First-principles data

Crystal; Symmetry; Method; Remark; Result; expt.
ε-Fe2N-type CW2; -; DFT-r2SCAN; metallic, and in good metals electrons carry most of the heat; "electronic thermal conductivity by Wiedemann Franz at 300 K 16 W/(m K); bulk over shear modulus 2.05; longitudinal sound speed 5.89 km/s; transverse sound speed 3.20 km/s; mean sound speed 3.57 km/s; Debye temperature 458 K; minimum lattice thermal conductivity 1.3 W/(m K)"; CW2 (phase not stated): Debye temperature = 330 K
AlCu2Zr; P6_3/mmc; DFT-r2SCAN; metallic, and in good metals electrons carry most of the heat; "electronic thermal conductivity by Wiedemann Franz at 300 K 29 W/(m K); bulk over shear modulus 1.83; longitudinal sound speed 6.00 km/s; transverse sound speed 3.38 km/s; mean sound speed 3.76 km/s; Debye temperature 451 K; minimum lattice thermal conductivity 1.2 W/(m K)"; -
BaIn3Zn; I4mm; DFT-r2SCAN; metallic, and in good metals electrons carry most of the heat; "electronic thermal conductivity by Wiedemann Franz at 300 K 36 W/(m K); bulk over shear modulus 1.73; longitudinal sound speed 3.41 km/s; transverse sound speed 1.95 km/s; mean sound speed 2.17 km/s; Debye temperature 214 K; minimum lattice thermal conductivity 0.45 W/(m K)"; -
Cu4MgPt; F-43m; DFT-r2SCAN; metallic, and in good metals electrons carry most of the heat; "electronic thermal conductivity by Wiedemann Franz at 300 K 72 W/(m K); bulk over shear modulus 2.66; longitudinal sound speed 4.74 km/s; transverse sound speed 2.37 km/s; mean sound speed 2.66 km/s; Debye temperature 336 K; minimum lattice thermal conductivity 0.95 W/(m K)"; -
Al4HfTa2; I4/mmm; DFT-r2SCAN; metallic, and in good metals electrons carry most of the heat; "electronic thermal conductivity by Wiedemann Franz at 300 K 17 W/(m K); bulk over shear modulus 1.50; longitudinal sound speed 5.59 km/s; transverse sound speed 3.32 km/s; mean sound speed 3.68 km/s; Debye temperature 424 K; minimum lattice thermal conductivity 1.0 W/(m K)"; -
Al2CuIr; Cmme; DFT-r2SCAN; metallic, and in good metals electrons carry most of the heat; "electronic thermal conductivity by Wiedemann Franz at 300 K 29 W/(m K); bulk over shear modulus 1.80; longitudinal sound speed 5.89 km/s; transverse sound speed 3.33 km/s; mean sound speed 3.70 km/s; Debye temperature 465 K; minimum lattice thermal conductivity 1.2 W/(m K)"; -
Au7Rb4Sn2; R-3m; DFT-r2SCAN; metallic, and in good metals electrons carry most of the heat; "electronic thermal conductivity by Wiedemann Franz at 300 K 8.3 W/(m K); bulk over shear modulus 3.72; longitudinal sound speed 2.60 km/s; transverse sound speed 1.16 km/s; mean sound speed 1.31 km/s; Debye temperature 125 K; minimum lattice thermal conductivity 0.28 W/(m K)"; -
CoGaIrSc; F-43m; DFT-r2SCAN; metallic, and in good metals electrons carry most of the heat; "electronic thermal conductivity by Wiedemann Franz at 300 K 76 W/(m K); bulk over shear modulus 2.20; longitudinal sound speed 4.88 km/s; transverse sound speed 2.59 km/s; mean sound speed 2.90 km/s; Debye temperature 355 K; minimum lattice thermal conductivity 0.95 W/(m K)"; -
HfSbY; P4/nmm; r²SCAN+rVV10; metallic, and in good metals electrons carry most of the heat; "electronic thermal conductivity by Wiedemann Franz at 300 K (r2SCAN) 19 W/(m K); bulk over shear modulus 1.97; longitudinal sound speed 4.26 km/s; transverse sound speed 2.34 km/s; mean sound speed 2.61 km/s; Debye temperature 267 K; minimum lattice thermal conductivity 0.59 W/(m K)"; -
Au2MgSc; Fm-3m; DFT-r2SCAN; metallic, and in good metals electrons carry most of the heat; "electronic thermal conductivity by Wiedemann Franz at 300 K 58 W/(m K); bulk over shear modulus 2.77; longitudinal sound speed 3.88 km/s; transverse sound speed 1.91 km/s; mean sound speed 2.15 km/s; Debye temperature 243 K; minimum lattice thermal conductivity 0.62 W/(m K)"; -
SrAg4In8; I4/mmm; DFT-r2SCAN; metallic, and in good metals electrons carry most of the heat; "electronic thermal conductivity by Wiedemann Franz at 300 K 31 W/(m K); bulk over shear modulus 3.21; longitudinal sound speed 3.20 km/s; transverse sound speed 1.50 km/s; mean sound speed 1.69 km/s; Debye temperature 177 K; minimum lattice thermal conductivity 0.43 W/(m K)"; -
GeNiY; Pnma; DFT-r2SCAN; metallic, and in good metals electrons carry most of the heat; "electronic thermal conductivity by Wiedemann Franz at 300 K 19 W/(m K); bulk over shear modulus 1.77; longitudinal sound speed 5.33 km/s; transverse sound speed 3.03 km/s; mean sound speed 3.37 km/s; Debye temperature 385 K; minimum lattice thermal conductivity 0.94 W/(m K)"; -
AlInY4Zn2; R-3m; DFT-r2SCAN; metallic, and in good metals electrons carry most of the heat; "electronic thermal conductivity by Wiedemann Franz at 300 K 14 W/(m K); bulk over shear modulus 1.62; longitudinal sound speed 4.67 km/s; transverse sound speed 2.72 km/s; mean sound speed 3.01 km/s; Debye temperature 311 K; minimum lattice thermal conductivity 0.68 W/(m K)"; -
CaGa2NiRu; I-4m2; DFT-r2SCAN; metallic, and in good metals electrons carry most of the heat; "electronic thermal conductivity by Wiedemann Franz at 300 K 17 W/(m K); bulk over shear modulus 2.24; longitudinal sound speed 4.76 km/s; transverse sound speed 2.52 km/s; mean sound speed 2.82 km/s; Debye temperature 323 K; minimum lattice thermal conductivity 0.81 W/(m K)"; -
Ir2Rh; I4/mmm; DFT-r2SCAN; metallic, and in good metals electrons carry most of the heat; "electronic thermal conductivity by Wiedemann Franz at 300 K 130 W/(m K); bulk over shear modulus 1.62; longitudinal sound speed 5.73 km/s; transverse sound speed 3.33 km/s; mean sound speed 3.70 km/s; Debye temperature 457 K; minimum lattice thermal conductivity 1.2 W/(m K)"; -
HfNiCuAl; F-43m; DFT-r2SCAN; metallic, and in good metals electrons carry most of the heat; "electronic thermal conductivity by Wiedemann Franz at 300 K 25 W/(m K); bulk over shear modulus 2.68; longitudinal sound speed 5.02 km/s; transverse sound speed 2.51 km/s; mean sound speed 2.81 km/s; Debye temperature 346 K; minimum lattice thermal conductivity 0.95 W/(m K)"; -
AgMg3Pt2; P4/mmm; DFT-r2SCAN; metallic, and in good metals electrons carry most of the heat; "electronic thermal conductivity by Wiedemann Franz at 300 K 160 W/(m K); bulk over shear modulus 2.30; longitudinal sound speed 4.08 km/s; transverse sound speed 2.14 km/s; mean sound speed 2.39 km/s; Debye temperature 281 K; minimum lattice thermal conductivity 0.72 W/(m K)"; -
MoNb3; Fm-3m; DFT-r2SCAN; metallic, and in good metals electrons carry most of the heat; "electronic thermal conductivity by Wiedemann Franz at 300 K 64 W/(m K); bulk over shear modulus 7.00; longitudinal sound speed 5.11 km/s; transverse sound speed 1.77 km/s; mean sound speed 2.01 km/s; Debye temperature 232 K; minimum lattice thermal conductivity 0.72 W/(m K)"; MoNb3 (alloy, Im-3m): Debye temperature = 305 K (calorimetric, low-temperature specific heat)
Ag3Mg2Sc2Zn; P-4m2; DFT-r2SCAN; metallic, and in good metals electrons carry most of the heat; "electronic thermal conductivity by Wiedemann Franz at 300 K 40 W/(m K); bulk over shear modulus 2.32; longitudinal sound speed 4.59 km/s; transverse sound speed 2.40 km/s; mean sound speed 2.68 km/s; Debye temperature 302 K; minimum lattice thermal conductivity 0.74 W/(m K)"; -
AgCaInY; F-43m; DFT-r2SCAN; metallic, and in good metals electrons carry most of the heat; "electronic thermal conductivity by Wiedemann Franz at 300 K 23 W/(m K); bulk over shear modulus 2.39; longitudinal sound speed 3.86 km/s; transverse sound speed 2.00 km/s; mean sound speed 2.24 km/s; Debye temperature 226 K; minimum lattice thermal conductivity 0.50 W/(m K)"; -
CuLa2N2; I4/mmm; DFT-r2SCAN; metallic, and in good metals electrons carry most of the heat; "electronic thermal conductivity by Wiedemann Franz at 300 K 33 W/(m K); bulk over shear modulus 1.84; longitudinal sound speed 5.21 km/s; transverse sound speed 2.92 km/s; mean sound speed 3.25 km/s; Debye temperature 374 K; minimum lattice thermal conductivity 0.92 W/(m K)"; -
MgMoPt6; P4/mmm; DFT-r2SCAN; metallic, and in good metals electrons carry most of the heat; "electronic thermal conductivity by Wiedemann Franz at 300 K 24 W/(m K); bulk over shear modulus 2.32; longitudinal sound speed 4.62 km/s; transverse sound speed 2.42 km/s; mean sound speed 2.70 km/s; Debye temperature 325 K; minimum lattice thermal conductivity 0.86 W/(m K)"; -
B4Y; P4/mbm; DFT-r2SCAN; metallic, and in good metals electrons carry most of the heat; "electronic thermal conductivity by Wiedemann Franz at 300 K 39 W/(m K); bulk over shear modulus 1.23; longitudinal sound speed 9.39 km/s; transverse sound speed 5.86 km/s; mean sound speed 6.45 km/s; Debye temperature 888 K; minimum lattice thermal conductivity 2.5 W/(m K)"; -
Bi2SrZn; I4/mmm; r²SCAN+rVV10; metallic, and in good metals electrons carry most of the heat; "electronic thermal conductivity by Wiedemann Franz at 300 K (PBEsol + spin-orbit coupling) 5.5 W/(m K); bulk over shear modulus 1.73; longitudinal sound speed 2.94 km/s; transverse sound speed 1.68 km/s; mean sound speed 1.87 km/s; Debye temperature 180 K; minimum lattice thermal conductivity 0.37 W/(m K)"; -